Simulation summary

hybrid DFT (HSE06) run on CuCdSn2O4 (No. 38) finished: magnetic moment per atom = 0.12 μB/atom
DFT (r2SCAN) run on CdS (P3m1), +3% biaxial strain in the (0001) plane finished: strain perpendicular to the (0001) plane = -2.757 %
DFT (r2SCAN) run on SnLa2TiO6 (No. 148), lattice fixed to that of ZnLa2TiO6 finished: average distance from each atom to its closest neighbor = 2.012 Å, average Sn-site bond length (6 nearest neighbors) = 2.197 Å
MACE-MPA-0 (machine-learned potential) run on CdSnGe2O7 (C2), +1% uniaxial strain along [100] finished: atomic volume = 13.4 Å3/atom
rigid-ion Morse (force field) run on Si2GeO6 (No. 21), under biaxial strain of -1% in the (010) plane finished: E_strained − E_unstrained = 1.718 meV atom⁻¹, mean in-plane stress σ_∥ (positive = tensile) = -1.863 GPa
PET-OMat-S (machine-learned potential) run on WMoO6 (No. 99), under biaxial strain of -1.2% in the (001) plane finished: atomic volume = 14.1 Å3/atom
DFT (PBE) run on MgCoO2 (No. 166) finished: calculated density = 5.032 g/cm³, average distance from each atom to its closest neighbor = 2.106 Å, unit-cell parameter a = 2.977 Å, unit-cell edge length c = 14.86 Å, average Co-site bond length (6 nearest neighbors) = 2.146 Å
DFT (r2SCAN) run on Ag2S (No. 225) finished: atomic volume = 19.8 Å3/atom [measured: Ag2S (P21/c): volume 17.97 Å³/atom (diffraction)]
EAM (force field) run on L12 MgAg3 finished: atomic volume = 18.2 Å3/atom [measured: volume 17.34 Å³/atom (diffraction)]
rigid-ion Morse (force field) run on Mg2Zn3O5 (No. 44), +1% biaxial strain parallel to (010), zero out-of-plane strain finished: E_strained − E_unstrained = 2.249 meV atom⁻¹, mean in-plane stress σ_∥ (positive = tensile) = 2.980 GPa
PBE+D3(BJ) run on CaMgCl4 (No. 12), +1% uniaxial deformation along [010] finished: E_strained − E_unstrained = 0.371 meV atom⁻¹, longitudinal stress in uniaxial tension (+) or compression (−) = 0.475 GPa
DFT (r2SCAN) run on GeSi7 (No. 115) finished: elastic stiffness constant C33 = 164.1 GPa, elastic stiffness constant C44 = 81.13 GPa, polycrystalline Poisson's ratio ν (Hill average) = 0.210, calculated Vickers hardness (empirical relation) = 10.28 GPa, speed of sound (longitudinal, polycrystalline) = 8.227 km s⁻¹, transverse sound velocity v_t of the polycrystalline aggregate = 4.986 km s⁻¹
hybrid DFT (HSE06) run on SnPt2S6 (No. 164), under biaxial strain of -1% in the (0001) plane finished: theoretical minimum direct energy gap = 1.769 eV
DFT (PBE) run on AuAg (No. 74) finished: calculated density = 14.20 g/cm³, average distance from each atom to its closest neighbor = 2.930 Å, unit-cell parameter a = 5.874 Å, lattice constant b = 8.267 Å, unit-cell edge length c = 5.875 Å
PET-OMat-S (machine-learned potential) run on LiAgFeTe2 (C2/m) (remark: not the ground state) finished: E_form = 0.02 eV per atom
PBEsol+D3(BJ) run on zinc-blende AlAs (F-43m) finished: theoretical electronic band gap = 1.29 eV [measured: band gap 2.16 eV (298 K)]
PW91 run on Cu2GaAlO4 (No. 164) finished: theoretical electronic band gap = 1.36 eV [measured: CuAl0.5Ga0.5O2 (alloy, R-3m): band gap 2.84 eV (optical absorption)]
DFT (PBEsol) run on BaAl2SnO6 (No. 155) (remark: doubtful: the gap is so narrow that the bands may be inverted) finished: m_h* (harmonic average over directions) = 1.127 m_e
DFT (PBE) run on NaBr (No. 194), starting prototype: wurtzite finished: calculated density = 2.565 g/cm³, average distance from each atom to its closest neighbor = 2.921 Å, unit-cell parameter a = 5.060 Å, unit-cell edge length c = 6.008 Å, shortest interatomic distance involving Na = 2.921 Å [measured: NaBr (Fm-3m): density 3.2 g/cm³ (single crystal, 293 K)]
DFT (PBE) run on Al3Cu (No. 221) finished: atomic volume = 15.1 Å3/atom
DFT (PBEsol) run on LiPbN (No. 131) finished: atomic volume = 16.6 Å3/atom
DFT (PBEsol) run on Lu2GaAlO6 (No. 146) finished: m_h* (harmonic average over directions) = 1.661 m_e, Voigt–Reuss–Hill shear modulus = 84.45 GPa, isotropic Young's modulus in the Voigt–Reuss–Hill (VRH) scheme = 221.0 GPa, elastic stiffness constant C11 = 335.5 GPa, elastic stiffness constant C12 = 156.0 GPa, elastic stiffness constant C13 = 127.6 GPa
PET-MAD-S 1.6 (machine-learned potential) run on LiAu (No. 166) finished: atomic volume = 15.6 Å3/atom
DFT (r2SCAN) run on HfWO5 (C2), +1.2% biaxial strain in the (100) plane finished: atomic volume = 12.4 Å3/atom